r2SCAN predicts that MgC2 in P4_2/mnm (+0.8% biaxial strain in the (110) plane) (remark: without LO-TO splitting) has an ω_max(Γ) of 1980 1/cm. LDA predicts that In4Al2P3Sb3 in P3m1 (+1.6% uniaxial strain along [11-20], other dimensions held) has a theoretical band gap of 0.00 eV. PET-MAD-S 1.6+D3(BJ) (machine-learned potential) predicts that P2Se in P2_1/m (+1.5% biaxial strain in the (001) plane) has a cell volume per atom of 21.4 Å^3/atom. revTPSS predicts that MnVCo6Al4 in I4/mmm has a theoretical band gap of 0.00 eV. SevenNet-l3i5+D3(BJ) (machine-learned potential) predicts that InBrCl2 in P1 has a highest phonon frequency at q = 0 for the cell used in the calculation of 254.3 1/cm and a ΔH_mix relative to InCl3 (C2/m) and InBr3 (C2/m) of 2.349 meV per atom. HSE06 gives Cd2Sn2AsSb3 in C2 (+3% uniaxial strain along [100]) (remark: doubtful: the gap is so narrow that the bands may be crossed or inverted) a theoretical band gap of 0.09 eV. MN12-SX predicts that CdCN2 in R-3m (+0.5% biaxial strain in the (0001) plane) has a theoretical smallest valence-to-conduction band gap at the same k-point of 3.266 eV. PBEsol+DMFT predicts that Fe6Co4MnNi in C2/m has a highest long-lived on-site d-electron moment in the paramagnetic (PM) phase of 2.229 Bohr magnetons and a largest instantaneous d-shell magnetic moment of 2.865 Bohr magnetons. In experiments on WSe2 (P63/mmc), the volume is 20.26 Å³/atom (diffraction). PET-OMAD-S+D3(BJ) (machine-learned potential) predicts that 2H-WSe2 has a cell volume per atom of 18.8 Å^3/atom. HSE06 gives B5N4Sb in I-4 a theoretical band gap of 3.55 eV. PBEsol predicts that SrMgAuSi2 in I-4m2 has an E_f of -0.53 eV per atom. HSE06 predicts that NaAg4Cl5 in I4/mmm has a theoretical band gap of 2.67 eV. PBEsol predicts that ZnLaPt2Al2 in P-3m1 (remark: without LO-TO splitting) has an ω_max(Γ) of 317 1/cm. rVV10 gives Zn4Se3Te in Pmm2 an E_f of -0.43 eV per atom. PBEsol gives Ni7Al in I4/mmm (+1.5% biaxial strain in the (100) plane) a net spin moment of 0.32 μ_B/atom. HSE06 predicts that CaLa2TiO6 in R-3 has a theoretical band gap of 4.97 eV. HSE06 predicts that Ta2P3 in P-6m2 (on the lattice of Mo2P3) has a near-Fermi-level density of states (DOS, window half-width ≈ 0.2 eV) of 0.434 states/eV per atom. MS-PBEl gives Sc3Se2S2 in C2/m a theoretical band gap of 0.00 eV. GFN1-xTB (tight binding) gives InGa2P3 in I-4m2 (+1.5% biaxial strain in the (001) plane) a strain energy E_s of 3.160 meV per atom and a mean biaxial stress (tension positive) of 1.413 GPa. rVV10 gives 3R-MoSe2 in R3m a cell volume per atom of 21.3 Å^3/atom. MACE-MPA-0 (machine-learned potential) predicts that Sc2ZnGeN4 in I-4 has a cell volume per atom of 13.2 Å^3/atom. PBEsol gives RbCdGaBr6 in P312 (remark: without LO-TO splitting) an ω_max(Γ) of 200 1/cm. HSE06 predicts that Li2BaCaBi2 in P-3m1 has a theoretical band gap of 0.62 eV. HSE12 gives YScB4 in P6/mmm an elastic modulus C33 of 397.9 GPa, an elastic modulus C44 of 187.2 GPa, a Poisson's ratio (Voigt–Reuss–Hill average) of 0.116, an isotropic aggregate V_P of 9.952 km s⁻¹, a polycrystalline transverse sound velocity of 6.560 km s⁻¹ and a Debye temperature derived from elastic moduli of 963.3 K.